We ran MACE-MPA-0 (machine-learned potential) on Hg₂SeTe in P-4m2 (-3% uniaxial strain parallel to [001]) (remark: without LO-TO splitting) and found that its highest Γ-point phonon frequency is 129 cm^-1.
We ran GGA-PBEsol on a freestanding sheet of WTe₂ (remark: without LO-TO splitting) and found that its highest Γ-point phonon frequency is 247 cm^-1.
We ran PET-OMat-S (machine-learned potential) on AgIn in P-6m2 ((0001) in-plane biaxial strain of +4.5%) (remark: without LO-TO splitting) and found that its highest Γ-point phonon frequency is 138 cm^-1.
We ran MACE-MPA-0 (machine-learned potential) on PdAu₅Al₆ in C2/m (remark: without LO-TO splitting) and found that its highest Γ-point phonon frequency is 315 cm^-1.
We ran MACE-MPA-0 (machine-learned potential) on Fe₃Ir₂Co₃Ga₂ in P4mm (remark: without LO-TO splitting) and found that its highest Γ-point phonon frequency is 254 cm^-1.
We ran r²SCAN on SnSi5 in P3m1 (+1.2% biaxial strain in the (0001) plane) (remark: without LO-TO splitting) and found that its highest Γ-point phonon frequency is 491 cm^-1.
We ran PET-OMat-S (machine-learned potential) on HfZr in P-6m2 (-3% biaxial strain in the (0001) plane) (remark: without LO-TO splitting) and found that its highest Γ-point phonon frequency is 114 cm^-1.
We ran PET-OMat-S (machine-learned potential) on BaTe₃ in P-42₁m (remark: without LO-TO splitting) and found that its highest Γ-point phonon frequency is 138 cm^-1.
When Ga₂Al₃As₅ in I-4m2 ((001) in-plane biaxial strain of -1.6%) is calculated with GGA-PBE (remark: without LO-TO splitting), the highest Γ-point phonon frequency is 386 cm^-1.
We ran SevenNet-0 (machine-learned potential) on B₂AsSb in P3m1 (remark: without LO-TO splitting) and found that its highest Γ-point phonon frequency is 637 cm^-1.
We ran r2SCAN+D3(BJ) on InTe in P6₃/mmc (remark: without LO-TO splitting) and found that its highest Γ-point phonon frequency is 207 cm^-1.
We ran rVV10 on B₆N₅Sb in R32 (remark: without LO-TO splitting) and found that its highest Γ-point phonon frequency is 1399 cm^-1.
When Ta₂NbN₃ in P-6 is calculated with GGA-PBE (remark: without LO-TO splitting), the highest Γ-point phonon frequency is 664 cm^-1.
We ran MACE-MPA-0 (machine-learned potential) on Ca2SbPO6 in Fm-3m (remark: without LO-TO splitting) and found that its highest Γ-point phonon frequency is 810 cm^-1.
In experiments on unstrained Si3N4 (beta, P63/m), the highest zone-centre phonon is 1045 cm⁻¹ (ceramic, 300 K, micro-Raman). We ran GGA-PBEsol on willemite-II Si₃N₄ ((001) in-plane biaxial strain of +1%) (remark: without LO-TO splitting) and found that its highest Γ-point phonon frequency is 911 cm^-1.
When FeCoF₄ in Cmmm (-2.4% uniaxial strain parallel to [010]) is calculated with GGA-PBE (remark: doubtful; without LO-TO splitting), the highest Γ-point phonon frequency is 449 cm^-1.
We ran PET-OMat-S (machine-learned potential) on GeBiSbS₄ in I-4m2 (remark: without LO-TO splitting) and found that its highest Γ-point phonon frequency is 228 cm^-1.
When NbWS₃Se in P3m1 is calculated with GFN1-xTB (tight binding) (remark: doubtful: it relaxed to a cell whose proportions differ from the given one's by over 8%; without LO-TO splitting), the highest Γ-point phonon frequency is 407 cm^-1.
We ran GGA-PBE on B2 PdCu (remark: without LO-TO splitting) and found that its highest Γ-point phonon frequency is 209 cm^-1.
We ran r²SCAN on SnC in P6₃mc (remark: without LO-TO splitting) and found that its highest Γ-point phonon frequency is 657 cm^-1.
When LiInO₂ in R-3m is calculated with LDA (remark: without LO-TO splitting), the highest Γ-point phonon frequency is 498 cm^-1.
When Al₃As₂Sb in P3m1 (+1% (0001) biaxial strain, out-of-plane dimension fixed) is calculated with SevenNet-0+D3(BJ) (machine-learned potential) (remark: without LO-TO splitting), the highest Γ-point phonon frequency is 332 cm^-1.
We ran rigid-ion Morse (force field) on Mg₂SnGeO₆ in R3 (remark: without LO-TO splitting) and found that its highest Γ-point phonon frequency is 810 cm^-1.
When CuZn₃Sn₂ in Pmm2 is calculated with LDA (remark: without LO-TO splitting), the highest Γ-point phonon frequency is 249 cm^-1.
When Pb2ZnBr6 in I4/mmm is calculated with LDA (remark: without LO-TO splitting), the highest Γ-point phonon frequency is 209 cm^-1.
We ran SevenNet-l3i5 (machine-learned potential) on In₂PSb in P3m1 (remark: without LO-TO splitting) and found that its highest Γ-point phonon frequency is 298 cm^-1.
Experimentally, ZnGeN2 (Pna21) at ambient pressure has a highest zone-centre phonon of 785.9 cm⁻¹ (single crystal, polarized micro-Raman). We ran PET-OMAD-S+D3(BJ) (machine-learned potential) on ZnGeN2 in R3m (at 3 GPa) (remark: without LO-TO splitting) and found that its highest Γ-point phonon frequency is 792 cm^-1.
When Na₃Ag₃O₂I₂ in P-4m2 is calculated with MACE-MPA-0 (machine-learned potential) (remark: without LO-TO splitting), the highest Γ-point phonon frequency is 369 cm^-1.
When cubic Laves phase ZrMo₂ ((001) in-plane biaxial strain of -0.8%) is calculated with PET-OMat-S (machine-learned potential) (remark: without LO-TO splitting), the highest Γ-point phonon frequency is 326 cm^-1.
We ran rev-vdW-DF2 on PbGeO₂ in P4mm (remark: without LO-TO splitting) and found that its highest Γ-point phonon frequency is 429 cm^-1.
We ran GGA-PBEsol on MgZnO₂ in P3m1 (+3% [11-20] uniaxial strain, lateral dimensions fixed) (remark: without LO-TO splitting) and found that its highest Γ-point phonon frequency is 508 cm^-1.
We ran SevenNet-l3i5 (machine-learned potential) on In3Li5O4 in P2 (remark: without LO-TO splitting) and found that its highest Γ-point phonon frequency is 749 cm^-1.